| Crystal | Space group | Case | experimental value | Theory | Remark | Result |
|---|---|---|---|---|---|---|
| clinopyroxene CoCaSi$_{2}$O$_{6}$ | - | +2% uniaxial strain along [010], other dimensions held | - | PBEsol+U | - | total magnetic moment per atom 0.30 Bohr magnetons per atom |
| rock-salt hafnium monocarbide | Fm$\bar{3}$m, no. 225 | - | - | LAK | - | volume per atom 12.7 Å3/atom |
| IrTiSe$_{4}$ | P2/m, no. 10 | - | - | rVV10 | - | computed bandgap energy 0.00 eV |
| PZT 50/50 | Pmm2, no. 25 | - | - | DFT-PBE | doubtful: it includes the strain energy of another functional's geometry | heat of formation -2.37 eV atom⁻¹ |
| TaN | P63mc | - | TaN (P6/mmm): volume = 11.28 Å³/atom (diffraction) | DFT-PBE | - | volume per atom 13.2 Å3/atom |
| SnNa$_{2}$As$_{2}$ | Ibam, no. 72 | - | - | DFT-r2SCAN | - | mass density 3.711 g cm⁻³; average nearest-neighbour interatomic distance 2.741 Å; cell parameter a 7.222 Å; b 11.29 Å; c-axis lattice parameter 6.902 Å; mean Na-site bond distance (CN = 10) 3.478 Å |
| EuPd2Ge2 | P4/nmm | - | - | DFT-PBE | doubtful | D(E) averaged from about 0.2 eV below to about 0.2 eV above E$_{F}$ 1.081 states/eV per atom; degree of spin polarisation around E$_{F}$ 55.30 % |
| tungsten telluride | Pa$\bar{3}$, no. 205 | - | WTe2 (Pmn21): formation enthalpy = -38 kJ/mol (single crystal, 298.15 K, fluorine combustion calorimetry) | DFT-r2SCAN | doubtful: it includes the strain energy of another functional's geometry | heat of formation 0.44 eV atom⁻¹ |
| Co$_{2}$CdMg$_{3}$Te$_{6}$ | Pm, no. 6 | - | - | DFT-PBE | - | heat of formation -0.37 eV atom⁻¹ |
| Sn$_{2}$PdAgAu$_{4}$ | R3m, no. 160 | - | - | DFT (LDA) | - | D(E) averaged from about 0.2 eV below to about 0.2 eV above E$_{F}$ 0.306 states/eV per atom |
| ScTaC2 | R-3m | - | - | PET-OMAD-S (machine-learned potential) | - | volume per atom 11.4 Å3/atom |
| CaB$_{2}$I$_{8}$ | P$\bar{3}$m1, no. 164 | - | - | PBE+D3(BJ) | - | volume per atom 41.5 Å3/atom |
| GaAlN2 | P-6m2 | - | - | DFT-PBEsol | - | mass density 4.942 g cm⁻³; average nearest-neighbour interatomic distance 1.908 Å; cell parameter a 3.305 Å; c-axis lattice parameter 4.428 Å; mean Ga-site bond distance (CN = 5) 2.031 Å |
| Ti$_{2}$Ni$_{2}$N$_{3}$F$_{3}$ | R3, no. 146 | +2% biaxial strain in the (0001) plane, other dimensions held | - | DFT-PBE | - | largest atomic spin magnetic moment 1.361 Bohr magnetons; E$_{strained}$ − E$_{unstrained}$ 9.122 meV atom⁻¹; ⟨σ$_{∥}$⟩ (tension positive) 6.559 GPa |
| zinc(II) oxide | F$\bar{4}$3m, no. 216 | +3% biaxial strain in the (111) plane, other dimensions held | unstrained ZnO (zinc blende, F-43m): band gap = 3.27 eV | DFT-r2SCAN | - | computed lowest direct bandgap 1.006 eV |
| copper antimony diselenide | R$\bar{3}$m, no. 166 | - | - | PBEsol+SOC | - | volume per atom 20.5 Å3/atom |
| matlockite (PbFCl) | P4/nmm, no. 129 | - | band gap = 5.2 eV (single crystal, reflection spectroscopy) | DFT-r2SCAN | - | computed bandgap energy 3.86 eV |
| YScO3 | P3m1 | - | - | WC | - | electron band mass 0.96 m₀ |
| AlInSc$_{3}$N$_{5}$ | I4mm, no. 107 | +3% biaxial strain in the (110) plane, other dimensions held | - | DFT-PBEsol | - | hole effective mass (harmonic mean over directions) 0.336 m₀; E$_{strained}$ − E$_{unstrained}$ 26.12 meV atom⁻¹; ⟨σ$_{∥}$⟩ (tension positive) 11.80 GPa |
| Sc2InGa3N6 | Pm | -1.5% biaxial strain in the (010) plane | - | DFT-PBEsol | - | electron band mass 0.22 m₀ |
| AlYN$_{2}$ | C2/m, no. 12 | - | - | PET-OMAD-S (machine-learned potential) | - | bulk modulus K 130 GPa |
| tungsten trisulphide | P4/ncc, no. 130 | - | - | DFT-PBEsol | - | heat of formation -0.35 eV atom⁻¹ |
| Ba3Ti2SnO9 | Cmmm | - | - | DFT-PBE | - | volume per atom 13.5 Å3/atom |
| BiCs$_{2}$SbO$_{4}$ | C2, no. 5 | C2 order with 33% unlike pairs | - | MACE-MPA-0+D3(BJ) (machine-learned potential) | - | speed of sound (shear waves, polycrystal) 1.452 km/s; θ$_{D}$ from elastic constants 167.7 K |